{"formula": "Cd5Be3S7Te", "sg": "Cm, monoclinic", "xc": "MACE-MPA-0 (machine-learned potential)", "mean atomic volume [Å3/atom]": 22.1}
{"formula": "hexagonal WC", "case": "-1.2% [1-100] uniaxial strain", "xc": "HSE06", "mean atomic volume [Å3/atom]": 10.2, "lab value": "unstrained WC (P-6m2): volume 10.38 Å³/atom (diffraction)"}
{"formula": "C10H12N2O8S2", "sg": "P-1, triclinic", "case": "at a pressure of 2 GPa", "xc": "MGGAC", "calculated band-gap energy [eV]": 4.25}
{"formula": "Nb2SSeTe2", "sg": "P3m1, trigonal", "xc": "revTPSS", "remark": "doubtful: it includes the strain energy of another functional's geometry", "formation enthalpy [eV atom⁻¹]": -0.70}
{"formula": "Sc3Ag3VS8", "sg": "R-3m, rhombohedral", "xc": "r2SCAN", "mean atomic volume [Å3/atom]": 20.0}
{"formula": "EuFCl", "sg": "P4/nmm, tetragonal", "xc": "r2SCAN", "highest spin moment of any atom [Bohr magnetons]": 6.598}
{"formula": "Sr3CaO", "sg": "Pm-3m, cubic", "xc": "r2SCAN", "B_0 [GPa]": 27}
{"formula": "PbCu3InS4", "sg": "Ama2, orthorhombic", "case": "at the lattice parameters of BaCu3InS4", "xc": "r2SCAN", "average distance from each atom to its closest neighbor [Å]": 2.413, "⟨d⟩ from the Pb site to its 16 NNs [Å]": 3.456}
{"formula": "KB2AsO6", "sg": "R-3", "xc": "DD-PBE0", "calculated band-gap energy [eV]": 7.38}
{"formula": "Y3Co7Pt2", "sg": "R-3m, rhombohedral", "xc": "HSE06", "calculated band-gap energy [eV]": 0.00}
{"formula": "MnNi5Ga4", "sg": "P4/mmm, tetragonal", "xc": "WC", "magnetization M [μB per atom]": 0.43}
{"formula": "MoPt3", "sg": "Pm-3m, cubic", "case": "+1.5% biaxial strain parallel to (001)", "xc": "AM05", "electronic DOS in a window of about ±0.2 eV centered on the Fermi energy [states/eV per atom]": 1.233, "spin polarization ratio near the Fermi energy [%]": 10.28, "highest spin moment of any atom [Bohr magnetons]": 1.131, "strain energy [meV per atom]": 6.671, "average in-plane normal stress (+ tensile, − compressive) [GPa]": 4.853}